Simulation summary

- Pb16AuTi15O48 (I4mm): r2SCAN meta-GGA atomic volume 13.3 Å^3/atom
- AuNbF6 (R-3): r2SCAN meta-GGA atomic volume 16.2 Å^3/atom
- Nb₃As (Pm-3n): r2SCAN meta-GGA atomic volume 16.8 Å^3/atom; vs experiment: Nb3As (P42/n): volume 17.22 Å³/atom (diffraction)
- CoIn₇Ga₈Al₁₆O₄₈ (C2): r2SCAN meta-GGA atomic volume 11.5 Å^3/atom
- HfZr₂N₄ (Pnma): r2SCAN meta-GGA atomic volume 12.0 Å^3/atom
- Ca9Pb3O2 (P-3m1): r2SCAN meta-GGA atomic volume 25.3 Å^3/atom
- CdTeI (C2/m): HSE06+D3 atomic volume 34.9 Å^3/atom
- TiFeSb (F-43m): r2SCAN meta-GGA atomic volume 18.0 Å^3/atom
- Ca₆Mg₂Cd (P4₂/mnm): r2SCAN+rVV10 atomic volume 34.0 Å^3/atom
- CsCl₂F (P4/mmm): r2SCAN+rVV10 atomic volume 29.5 Å^3/atom
- GdIrGe (Pnma): r2SCAN+rVV10 atomic volume 18.8 Å^3/atom
- BeB₂C₂ (Pmmn): r2SCAN meta-GGA atomic volume 7.8 Å^3/atom
- zircon-type LuAsO₄: HSE06 hybrid DFT atomic volume 12.7 Å^3/atom; vs experiment: volume 12.53 Å³/atom (diffraction)
- In₈SbAs₇ (F-43m): r2SCAN meta-GGA atomic volume 29.3 Å^3/atom
- 4H-SnSe₂: vdW-DF-cx atomic volume 25.6 Å^3/atom; vs experiment: SnSe2 (P-3m1): volume 25.73 Å³/atom (diffraction)
- K₂Ag₂SnSe₄ (P2/c): r2SCAN+rVV10 atomic volume 27.5 Å^3/atom; vs experiment: volume 27.74 Å³/atom (diffraction)